Simulation summary

* BaCaAg<sub>2</sub>Zn<sub>2</sub> intermetallic [C2/m], Sr atom occupying a Ca lattice site, 1 of 4 replaced: r2SCAN+SOC density of states within about 0.4 eV of the Fermi level 0.646 states/eV per atom
* Ni<sub>2</sub>Ag<sub>2</sub>Cu<sub>2</sub>Al<sub>9</sub> intermetallic [P3m1], Fe atom occupying a Cu lattice site (site 2 of 2), 1 of 6 replaced: DFT (PBEsol) density of states within about 0.4 eV of the Fermi level 0.232 states/eV per atom
* AgCu8 [R-3], (10-11) surface, 15.1 Å film: PET-MAD-S 1.6 (machine-learned potential) surface energy 1.8 J/m2
* indium gallium aluminum telluride (In<sub>2</sub>GaAlTe<sub>4</sub>) [I-42m], Pb atom occupying an In lattice site, 1 of 8 replaced: r2SCAN meta-GGA (remark: doubtful: the cell's symmetry or starting geometry may have kept it from a lower structure) substitution energy 0.3 eV
* Cd4HgZnS6 [P3m1], neutral S vacancy (site 1 of 6), 36-atom cell, from the pure elements: r2SCAN+D3(BJ)-ATM defect formation energy 3.2 eV
* Ba2OsInO6 [Fm-3m], Rb substituting for Ba, 1 in 6: DFT (PBEsol) (remark: not the ground state) net spin moment of the cell 8 μB, largest spin moment on one atom 1.340 μB
* MgZn<sub>3</sub>S<sub>2</sub>Se<sub>2</sub> [P3m1], As atom occupying a S lattice site (site 2 of 4), 1 of 12 replaced: HSE06 hybrid DFT calculated gap between filled and empty levels 0.000 eV
* rubidium magnesium cadmium fluoride (Rb<sub>2</sub>MgCdF<sub>6</sub>) [Fm-3m], Zn atom occupying a Cd lattice site, 1 of 4 replaced: DFT-LDA (remark: doubtful: it includes the strain energy of another functional's geometry) substitution energy -0.6 eV
* V5WRu4 [P4/mmm]: MVS density of states within about 0.2 eV of the Fermi level 1.158 states/eV per atom
* Ti<sub>5</sub>NbCo<sub>4</sub> intermetallic [P4/mmm]: BEEF-vdW (remark: doubtful: it includes the strain energy of another functional's geometry) energy of formation -0.3 eV/atom
* MgHfCuZn intermetallic [F-43m], (110) face, thickness t = 4.5 Å: DFT (PBEsol) work function 4.0 eV
* TlIn3Sc4O8 [Pm]: HSE06 hybrid DFT mean distance from Tl to its 3 nearest neighbours 2.665 Å, mean distance from In to its 3 nearest neighbours 2.437 Å
* Ca2Rh3Ni [R-3m], Pt substituting for Ni, 1 in 4: BEEF-vdW density of states within about 0.4 eV of the Fermi level 0.889 states/eV per atom
* In<sub>2</sub>Au<sub>4</sub>SbBi [I4/mmm], neutral In vacancy defect, simulation box of 32 atoms: r2SCAN meta-GGA density of states within about 0.4 eV of the Fermi level 0.406 states/eV per atom
* BiSb<sub>3</sub>Te<sub>3</sub> [C2/m], Se atom occupying a Te lattice site (next to 3 Bi and 3 Sb), 1 of 18 replaced: rVV10 calculated gap between filled and empty levels 0.000 eV
* SrCa3Rh [P-1], (001) surface, 21.1 Å film: DFT (PBEsol) density of states within about 0.2 eV of the Fermi level 0.680 states/eV per atom
* delafossite silver indium oxide: HSE06 hybrid DFT calculated band gap 1.6 eV; vs observed: band gap = 2.05 eV (3-layer polytype, powder, diffuse reflectance)
* PtS<sub>2</sub> (platinum disulphide) [Pbca], nanosheet, 1L: sX-LDA calculated smallest direct gap 2.737 eV
* Au2K3RbP2 [#6], Au(Rb)[0], 32-atom cell, chemical potentials of the pure elements: r2SCAN+D3(BJ) defect formation energy 0.8 eV
* scandium niobium germanide (ScNbGe), (001)-oriented film, film thickness ~7 Å, plane indexed on the ordered lattice, Sb replacing the outermost Sc atoms: BEEF-vdW work function 4.0 eV
* palladium germanide (Pd<sub>5</sub>Ge) [C2/m], (110) face, thickness t = 13.3 Å: HISS work function 5.0 eV
* TiNiGe [P-62m], Zn substituting for Ni, 11.1% Zn: TASK (remark: doubtful: the average over energy may be far from the value at the Fermi level itself, and can even change the other way) density of states within about 0.4 eV of the Fermi level 0.568 states/eV per atom
* MgY<sub>3</sub>Zn<sub>4</sub> intermetallic [R-3m], neutral Y on the Zn site (14-fold site), 32-site supercell, all Δμ = 0 relative to the elemental phases: r2SCAN+SOC (remark: doubtful: it includes the strain energy of another functional's geometry) defect formation energy 1.9 eV
* Ag2HgGeS2Se2 [Fmm2], (110) surface, 8.6 Å film: r2SCAN+SOC (remark: doubtful: it includes the strain energy of another functional's geometry) surface energy 0.5 J/m2